* Pb3BiV3O12 (Cc): BLYP formation enthalpy -2.10 eV per atom
* antifluorite K2O (Fm-3m): MACE-MPA-0 (a learned potential that was trained on PBE), at its own relaxed structure and not DFT's formation enthalpy -0.98 eV per atom; vs expt.: formation enthalpy -363 kJ/mol (cubic)
* rock-salt ThN (Fm-3m): MACE-MPA-0 (a learned potential that was trained on PBE), at its own relaxed structure and not DFT's formation enthalpy -1.57 eV per atom; vs expt.: formation enthalpy -391.2 kJ/mol (298.15 K, National Bureau of Standards selected value)
* CsLu7Se11 (Cmce): DFT-r2SCAN formation enthalpy -2.08 eV per atom
* löllingite-type ruthenium diarsenide: optB86b-vdW a-axis lattice constant 5.458 Å, b lattice parameter 6.209 Å, c-axis lattice parameter 2.992 Å; vs expt.: a = 5.41, b = 6.17 Å (on the paper's own axes)
* rock-salt BaTe (Fm-3m): revPBE+D3 formation enthalpy -1.79 eV per atom; vs expt.: formation enthalpy -1.397 eV/atom
* LaCuOSe (P4/nmm): MS2 average volume per atom 17.7 Å3/atom; vs expt.: volume 18.19 Å³/atom (diffraction)
* B2 nickel monoaluminide: DFT-r2SCAN formation enthalpy -0.67 eV per atom; vs expt.: formation enthalpy -118 kJ/mol (β′, 298 K)
* rock-salt RbCl (Fm-3m): BLYP highest zone-center phonon frequency with LO-TO splitting 155 cm⁻¹, longitudinal-optical (LO) phonon frequency at the Brillouin zone center 155 cm⁻¹; vs expt.: zone-centre LO phonon 5.284 THz, or 176.3 cm⁻¹
* inverse spinel diiron nickel tetraoxide (Imma): LAK (remark: in the model cell's axes, which needn't be the real crystal's) elastic stiffness constant C11 302 GPa, elastic stiffness constant C12 114 GPa, elastic stiffness constant C13 142 GPa, elastic stiffness constant C33 274 GPa, elastic stiffness constant C44 84.8 GPa, elastic stiffness constant C66 56.9 GPa
* Mn3Sn (P63/mmc): BLYP formation enthalpy 0.23 eV per atom
* Heusler Mn2VGa: r²SCAN+D4 average volume per atom 13.7 Å3/atom; vs expt.: volume 14.15 Å³/atom (diffraction)